{"compound": "Ni2Si", "space_group": "Pnma", "experimental value": "a = 4.99, b = 3.72, c = 7.03 Å (diffraction, on the paper's own axes)", "method": "r2SCAN", "cell parameter a [Å]": 4.942, "cell length b [Å]": 3.697, "lattice constant c [Å]": 7.008}
{"compound": "polar orthorhombic (Pca21) ZrO2 with Se on 1.56% of the anion sites", "system": "no applied stress or strain, modeled with a Zr32O63Se cell", "method": "LDA", "remark": "not checked against measurements", "a-axis lattice constant [Å]": 5.234, "b-axis lattice constant [Å]": 5.040, "c [Å]": 5.040}
{"compound": "scandium-doped Hf0.5Zr0.5O2 in the polar Pca2_1 phase, Sc on 6.25% of cation sites with compensating V_O on 1.56% of O sites", "system": "(001) film, εxx = εyy = +1%, single SQS cell (Hf15Zr15Sc2O63)", "method": "r2SCAN", "remark": "not checked against measurements", "a-axis lattice constant [Å]": 5.309, "b-axis lattice constant [Å]": 5.101, "c [Å]": 5.059}
{"compound": "polar orthorhombic HfO2 (space group Pca2_1) with 6.25% of the cations replaced by Sc and 3.12% by W", "system": "unstressed, disorder represented by a single Hf29Sc2WO64 quasirandom cell", "method": "HSE06", "remark": "not checked against measurements", "a-axis lattice constant [Å]": 5.245, "b-axis lattice constant [Å]": 5.024, "c [Å]": 5.057}
{"compound": "noncentrosymmetric orthorhombic Pca2₁ polymorph of Hf0.5Zr0.5O2", "system": "(101) film, εxx = εyy = +2%, single SQS cell (Hf16Zr16O64)", "method": "r2SCAN", "remark": "not checked against measurements", "a-axis lattice constant [Å]": 5.278, "b-axis lattice constant [Å]": 5.152, "c [Å]": 5.084}
{"compound": "layered hexagonal (held flat) GaN with Mg on 8.33% of the cation sites and Zr on 8.33% of the cation sites", "system": "stress-free, one quasi-random Ga40Mg4Zr4N48 cell", "method": "PBEsol", "remark": "not checked against measurements", "a-axis lattice constant [Å]": 3.369, "c [Å]": 4.668}
{"compound": "bismuth-doped ZrO2 in the polar Pca2_1 phase, Bi on 12.5% of cation sites with compensating V_O on 3.12% of O sites", "system": "unstressed, disorder represented by a single Zr28Bi4O62 quasirandom cell", "method": "HSE06", "remark": "not checked against measurements", "a-axis lattice constant [Å]": 5.359, "b-axis lattice constant [Å]": 5.111, "c [Å]": 5.140}
{"compound": "polar orthorhombic (Pca21) ZrO2 with Gd on 6.25% of the cation sites, Ti on 3.12% of the cation sites and compensating vacancies on 1.56% of the O sites", "system": "stress-free, one quasi-random Zr29Gd2TiO63 cell", "method": "r2SCAN", "remark": "not checked against measurements", "a-axis lattice constant [Å]": 5.287, "b-axis lattice constant [Å]": 5.099, "c [Å]": 5.125}
{"compound": "layered hexagonal Zn0.67Mg0.33O doped with 8.33 cat% Sr, held flat", "system": "unstressed, disorder represented by a single Zn28Mg16Sr4O48 quasirandom cell", "method": "r2SCAN", "remark": "not checked against measurements", "a-axis lattice constant [Å]": 3.511, "c [Å]": 4.442}
{"compound": "anion-substituted wurtzite AlN with 2.08 C and 2.08 O atoms per 100 anion sites", "system": "no applied stress or strain, modeled with an Al48CN46O cell", "method": "r2SCAN", "remark": "not checked against measurements", "a-axis lattice constant [Å]": 3.113, "c [Å]": 4.983}
{"compound": "polar orthorhombic (Pca21) ZrO2 with Sc on 6.25% of the cation sites and compensating vacancies on 1.56% of the O sites", "system": "(001) film at +3% biaxial strain, one quasi-random Zr30Sc2O63 cell", "method": "r2SCAN", "remark": "not checked against measurements", "a-axis lattice constant [Å]": 5.434, "b-axis lattice constant [Å]": 5.223, "c [Å]": 5.031}
{"compound": "polar orthorhombic (Pca21) ZrO2 with Tb on 6.25% of the cation sites and compensating vacancies on 1.56% of the O sites", "system": "stress-free, one quasi-random Zr30Tb2O63 cell", "method": "HSE06", "remark": "not checked against measurements", "a-axis lattice constant [Å]": 5.273, "b-axis lattice constant [Å]": 5.083, "c [Å]": 5.121}
{"compound": "wurtzite-type AlN with beryllium substituted on 8.33% and tin on 8.33% of the cation sites", "system": "unstressed, disorder represented by a single Al40Be4Sn4N48 quasirandom cell", "method": "r²SCAN+rVV10", "remark": "not checked against measurements", "a-axis lattice constant [Å]": 3.119, "c [Å]": 4.991}
{"compound": "fluorite-type PtGa2", "space_group": "Fm-3m", "experimental value": "a = 5.92 Å (fluorite, 298 K)", "method": "PBEsol", "cell parameter a [Å]": 5.9211}
{"compound": "layered hexagonal ZnO doped with 50 cat% Mg, held flat", "system": "film constrained in plane to the (0001) net of the wurtzite phase, equibiaxial strain -3%, alloy modeled by one Zn24Mg24O48 SQS", "method": "r²SCAN+rVV10", "remark": "not checked against measurements", "a-axis lattice constant [Å]": 3.150, "c [Å]": 5.173}
{"compound": "wurtzite-type GaN with magnesium substituted on 8.33% and germanium on 8.33% of the cation sites", "system": "unstressed, disorder represented by a single Ga40Mg4Ge4N48 quasirandom cell", "method": "LDA", "remark": "not checked against measurements", "a-axis lattice constant [Å]": 3.163, "c [Å]": 5.150}